Computed values

crystal	space group	case	functional	remark	result	lab value
ReSTe	-	two-dimensional crystal	PBE	doubtful	E_vac − E_F 4.68 eV	-
ZrMoCN	#164	-	PBEsol	-	formation energy per atom -0.54 eV atom⁻¹	-
Cd₃Sn₃SSe₅	#156	-	SevenNet-l3i5+D3(BJ) (machine-learned potential)	-	atomic volume 31.8 Å³/atom	-
MnFeCo4Ni2	P3m1	+2% biaxial strain in the (0001) plane, other dimensions held	MEAM (force field)	-	strain energy 11.73 meV atom⁻¹; mean biaxial stress (tension positive) 7.906 GPa	-
Ba₂TiSnO₆ (barium titanium tin oxide)	#123	at a pressure of 16 GPa	HSE03	-	calculated minimum direct band gap 4.388 eV	-
Y₃Sc₄N₇ (yttrium scandium nitride)	#166	R3̄m-ordered, unlike-pair fraction 14%	PBE	doubtful: it includes the strain energy of another functional's geometry	total energy with respect to the R3m-ordered phase 1.448 meV atom⁻¹	-
GeHfO₄	#113	-	PBEsol	-	directionally averaged hole effective mass (harmonic mean) 1.904 m₀; polycrystalline shear modulus in the Voigt-Reuss-Hill approximation 115.7 GPa; aggregate Young's modulus Y (VRH) 296.0 GPa; elastic modulus C11 288.8 GPa; elastic modulus C12 181.5 GPa	-
alpha-Zr	P63/mmc	+0.5% uniaxial strain along [0001]	EAM (force field)	-	atomic volume 23.4 Å³/atom	unstrained Zr (P63/mmc): volume = 23.28 Å³/atom (diffraction)
LuNbO₄ (lutetium niobium oxide)	#115	-	r2SCAN	-	unit-cell parameter a 3.551 Å; unit-cell parameter c 5.337 Å; density 8.190 g/cc; average nearest-neighbor distance 2.071 Å; smallest first-neighbour distance of oxygen 2.005 Å; maximum first-shell O–neighbour separation r_max 2.570 Å	-
ScBa2Ag3O7	Pmmm	at 8 GPa	PBEsol	-	atomic volume 13.8 Å³/atom	-
Hf₂ZrSiO₈	#3	-	PET-OMat-S (machine-learned potential)	-	atomic volume 12.8 Å³/atom	-
GeSi9	Cm	-	LDA	doubtful: it includes the strain energy of another functional's geometry	formation energy per atom 0.01 eV atom⁻¹	-
Hf3ZrS8	P-42m	-	PBEsol	-	calculated bandgap energy 0.75 eV	-
LiNaO	P4/nmm	-	PBEsol	-	lowest q = 0 optical phonon frequency ν_opt (minus sign if imaginary) 171.0 cm-1; mean electronic dielectric constant ε_∞ 2.990	-
Ca₄Bi₂O (calcium bismuth oxide)	#139	uniaxial strain ∥ [001]: +1.5%	PBEsol	-	atomic volume 26.0 Å³/atom	-
Ga₄P₃As	#8	uniaxial strain ∥ [010]: +3%	PBE	-	calculated minimum direct band gap 0.932 eV	-